Simulation summary

| Formula | Symmetry | System | Method | Remark | Result | measured |
|---|---|---|---|---|---|---|
| Fe5SiB2 | I4/mcm | - | DFT-PBEsol | - | shear modulus of elasticity 106 GPa; E-modulus 272 GPa | - |
| orthorhombic Al₂PtCa | Cmcm | - | DFT-r2SCAN | - | mean atomic volume 20.0 Å^3/atom | - |
| orthorhombic Ni₂TcB₂ (013) | Pmmn | treated as non-magnetic | DFT-r2SCAN | - | electron work function 5.03 eV | - |
| OsBeSi | Pnma | (011) surface | DFT-r2SCAN | - | surface formation energy 2.61 J/m² | - |
| NdInVN3 | P4/mmm | - | DFT-r2SCAN | 4f levels left out | calculated E_g 0.00 eV | - |
| tetragonal ordered Mg₀.₂₅Zn₀.₇₅Se | I4̄2m | - | AMSET (on r2SCAN's bands) | - | electron mobility in the cell 335.9 cm²/Vs; hole mobility (μ_h) of the cell's absorber 26.9 cm²/Vs | - |
| orthorhombic Ti₃BO | Pnma | - | DFT-r2SCAN | - | calculated E_g 0.00 eV | - |
| tetragonal Sr₅O₄ | I4/mmm | - | DFT-r2SCAN | - | calculated E_g^dir 0.91 eV | - |
| hexagonal zinc telluride | P6₃mc | - | r2SCAN+rVV10 | - | bulk modulus B_0 52 GPa | ZnTe (zinc blende (ZnTe-I), F-43m): bulk modulus 50.6 GPa (powder, high-pressure XRD) |
| hexagonal CdTi₂HfC₂ | P6₃/mmc | - | DFT-r2SCAN | - | ΔE_f -0.78 eV per atom | - |
| orthorhombic Sc₂Te₂Se | Pbcn | - | r2SCAN+rVV10 | - | calculated E_g 0.86 eV | - |
| trigonal Gd₃O₄ | P3̄m1 | - | DFT-r2SCAN | the magnetic order is undecided | highest magnetic moment on any atom 7.68 μB; magnetization 0.10 T; magnitude of the spin polarisation P at the Fermi energy 52 %; energy by which FM order is favored over the best competing order -4 meV per magnetic atom | - |
| Cu7O3 | Pmmm | - | DFT-r2SCAN | - | mean atomic volume 11.1 Å^3/atom | - |
| θ-aluminium oxide | C2/m | - | DFT-r2SCAN | - | ΔE_f -3.29 eV per atom | Al2O3 (phase not stated): formation enthalpy -1676 kJ/mol (298.15 K) |
| Mn2SiO4 | Pnma | - | r2SCAN+U | - | mean atomic volume 11.6 Å^3/atom | volume 11.62 Å³/atom (diffraction) |
| monoclinic ReNaSiO₆ | P2/c | - | r2SCAN+rVV10 | - | calculated E_g^dir 3.96 eV | - |
| monoclinic HfYLaBaO₆ | P2₁ | - | DFT-HSE06 | - | calculated E_g^dir 5.98 eV; calculated energy gap including spin-orbit interaction 5.95 eV | - |
| cubic Mg₃GePo₄ | Pm3̄m | - | DFT-r2SCAN | - | crystallographic density D_x 7.05 g/cm3; energy above the lowest-energy combination of other phases 94 meV atom⁻¹; cohesive energy per atom 2.70 eV per atom; DOS(E_F) 0.01 per eV per atom | - |
| monoclinic Nb₅FeO₁₄ | C2/m | - | DFT-r2SCAN | - | ΔE_f -2.73 eV per atom | - |
| monoclinic SnTl₄S₄ | C2/m | - | G0W0 with spin-orbit coupling | - | calculated E_g 1.28 eV | SnTl4S4 (P21/c): band gap 1.31 eV |
| orthorhombic Ni₃Ti₂ZrAs | Cmmm | - | DFT-r2SCAN | - | ΔE_f -0.54 eV per atom | - |
| tetragonal Cs₆Te₂S | I4/mmm | - | r2SCAN+rVV10 | - | shear modulus of elasticity 4 GPa; E-modulus 12 GPa | - |
| tetragonal ZnVZr | P4/nmm | - | DFT-r2SCAN | - | magnetic moment per atom 0.00 μB/atom | - |
| trigonal RuAgS₃ | P3m1 | - | r2SCAN+rVV10 | the magnetic order is undecided | highest magnetic moment on any atom 0.20 μB; magnetization 0.00 T; magnitude of the spin polarisation P at the Fermi energy 0.00 %; energy by which FM order is favored over the best competing order -1 meV per magnetic atom | - |